Task: estimate the optB86b-vdW result for the (010) surface of MoCr [Cmmm] (8.5 Å thick film).
Answer: computed band gap Eg 0.00 eV

Q: What does r2SCAN meta-GGA give for a neutral scandium-on-hafnium antisite defect (Sc_Hf) in ScHf3N2 [P-3m1] (supercell size: 36 atoms)?
A: The electronic DOS in a window of about ±0.4 eV centered on the Fermi energy is 0.649 states/eV per atom.

In experiments on CsMnBr3 (P63/mmc), the C44 is 2.9 GPa (single crystal, 298 K, ultrasonic phase comparison) and the ordered moment is 3.3 μB (for Mn, neutron diffraction).
Task: estimate the HSE06 hybrid DFT result for CsMnBr3 (caesium manganese bromide) [P6_3/mmc] (remark: not the ground state).
Answer: c44 0.82 GPa, largest local spin magnetic moment μ_spin 4.657 Bohr magnetons and Poisson's ratio (Hill) 0.355

Task: estimate the MS-PBEl result for TaTi2Sn2Se10 [C2/m] (remark: doubtful: it includes the strain energy of another functional's geometry).
Answer: enthalpy of formation -0.68 eV/atom

Q: What does r2SCAN+SOC give for a neutral missing silver atom (v_Ag) in TiAgAl2 [I-4m2] (vs. pure elements, 36 atoms/cell)?
A: The formation energy is 1.54 eV.

Task: estimate the GGA-PBEsol result for the (100) surface of MgZn4Se5 [I-4] (4.5 Å film).
Answer: electron affinity (EA) 3.84 eV

Task: estimate the r2SCAN meta-GGA result for Ca2Pd2Sn3Ge [Cm].
Answer: average bond length from Sn to its 12 closest atoms 3.190 Å and average bond length from Ge to its 12 closest atoms 3.135 Å

Task: estimate the r2SCAN meta-GGA result for the (110) surface of HfTiMoCo [F-43m] (4.4 Å thick film).
Answer: electronic DOS in a window of about ±0.2 eV centered on the Fermi energy 1.132 states/eV per atom

Task: estimate the DFT-LDA result for substitutional cobalt on the zinc site (Co_Zn) in kesterite Cu2ZnGeTe4 (site fraction 1/4) (remark: doubtful: the moment doesn't fit the electron count, so bands are partly filled on this k-mesh).
Answer: total magnetic moment per cell 2.731 Bohr magnetons and largest local spin magnetic moment μ_spin 1.951 Bohr magnetons

Task: estimate the rev-vdW-DF2 result for PdZn5 [Amm2].
Answer: electronic DOS in a window of about ±0.2 eV centered on the Fermi energy 0.263 states/eV per atom

Task: estimate the PET-OMat-S (machine-learned potential) result for La3NPBi [P21/m] (remark: without LO-TO splitting).
Answer: highest phonon wavenumber at q = 0 (without LO–TO splitting) 514 1/cm

Q: What does GGA-PBEsol give for substitutional cadmium on the germanium site (Cd_Ge) in Fe2CoGe [F-43m] (site fraction 1/8) (remark: doubtful: the average over energy may be far from the value at the Fermi level itself, and can even change the other way)?
A: The electronic DOS in a window of about ±0.4 eV centered on the Fermi energy is 0.683 states/eV per atom and the electron spin polarization in an energy window around EF is -7.83 %.

Q: What does PET-OMat-S (machine-learned potential) give for the (110) surface of Y4Au3Zn [P4/mmm] (7.5 Å thick film)?
A: The surface energy σ is 0.92 J/m².

Task: estimate the HSE06 hybrid DFT result for the (010) surface of Ag3Cu4 [Cm] (6.9 Å film) (remark: doubtful: it includes the strain energy of another functional's geometry).
Answer: surface energy σ 1.10 J/m²

Q: What does r2SCAN+SOC give for the (110) surface of Pd8ZnIn2 [C2/m] (7.8 Å thick film)?
A: The workfunction is 4.47 eV.

Task: estimate the DFT-LDA result for the (11-20) surface of Fe2CoNi [R3m] (6.2 Å thick film).
Answer: total magnetic moment per atom 1.98 μ_B/atom

Q: What does HSE06 hybrid DFT give for RuCuAl2 [Fm-3m] (remark: doubtful: it includes the strain energy of another functional's geometry)?
A: The enthalpy of formation is -0.53 eV/atom.

Q: What does r2SCAN meta-GGA give for substitutional oxygen on the nitrogen site (O_N) (site 2 of 2) in Sc5ZrN6 [C2/m] (site fraction 1/18)?
A: The electronic DOS in a window of about ±0.4 eV centered on the Fermi energy is 0.163 states/eV per atom.

Q: What does r2SCAN+D3(BJ) give for Ag3Cl4F2 [Imm2]?
A: The average bond length from Cl to its 2 closest atoms is 2.432 Å.

Task: estimate the r2SCAN meta-GGA result for a neutral missing zirconium atom (v_Zr) in Zr3N [R-3c] (supercell size: 32 atoms).
Answer: electronic DOS in a window of about ±0.4 eV centered on the Fermi energy 0.777 states/eV per atom

Q: What does GGA-PBEsol give for a neutral Pd-on-W antisite in WPd6Zn [P4/mmm] (32-atom cell, from the pure elements)?
A: The formation energy is 0.23 eV.

Task: estimate the HISS result for the (11-20) surface of Zr3NbC2N2 [P-6m2] (7.9 Å thick film).
Answer: electronic DOS in a window of about ±0.2 eV centered on the Fermi energy 0.357 states/eV per atom

Q: What does HSE06 hybrid DFT give for substitutional oxygen on the nitrogen site (O_N) in Mn3N2 (trimanganese dinitride) [P4/mmm] (site fraction 1/16)?
A: The total magnetic moment per cell is 0.521 Bohr magnetons and the largest local spin magnetic moment μ_spin is 3.940 Bohr magnetons.

Task: estimate the HSE06 hybrid DFT result for V6Cr4MoIn [Immm].
Answer: electronic DOS in a window of about ±0.4 eV centered on the Fermi energy 0.549 states/eV per atom and energy relative to the composition-weighted average of V6Cr5In and V6Mo5In in their Immm forms 20.41 meV per atom

Task: estimate the HSE06 hybrid DFT result for Hg8N4ICl3 [P-3m1].
Answer: calculated density 7.256 g/cm3, average nearest-neighbour interatomic distance 2.383 Å, lattice constant a 6.707 Å, lattice parameter c 11.13 Å, average bond length from Cl to its 6 closest atoms 3.377 Å and average bond length from I to its 6 closest atoms 3.353 Å

Q: What does BEEF-vdW give for a freestanding sheet of ordered PtSe1.5Te0.5 [P2/m] (2 monolayers)?
A: The workfunction is 5.14 eV.

Task: estimate the SCAN result for substitutional antimony on the bismuth site (Sb_Bi) in PtBi2 (platinum dibismuthide) [P-3m1] (8.33% Sb substitution).
Answer: electronic DOS in a window of about ±0.4 eV centered on the Fermi energy 0.540 states/eV per atom

Task: estimate the GGA-PBEsol result for the (11-20) surface of MgCd2SSe2 [P3m1] (3.9 Å thick film).
Answer: electron affinity (EA) 3.85 eV

Task: estimate the r2SCAN meta-GGA result for the (100) surface of YZnRhGe2 [I-4m2] (6.0 Å thick film).
Answer: average nearest-neighbour interatomic distance 2.565 Å, film thickness measured between the outermost atomic centers 4.913 Å and shortest nearest-neighbor distance 2.380 Å

Task: estimate the r2SCAN meta-GGA result for the (11-20) surface of ScPbIO6 [P312] (10.7 Å thick film).
Answer: electron affinity (EA) 4.75 eV

Task: estimate the r2SCAN+SOC result for Sc4GeBiTe2 [P2/m].
Answer: enthalpy of formation -1.14 eV/atom

Experimentally, LaCo4B4 (P42/n) has a = 7.151, c = 3.811 Å (298 K).
Task: estimate the r2SCAN meta-GGA result for LaCo4B4 [P4_2/n].
Answer: lattice constant a 7.091 Å, lattice parameter c 3.765 Å, calculated density 7.332 g/cm3, average nearest-neighbour interatomic distance 1.996 Å and shortest nearest-neighbor distance 1.805 Å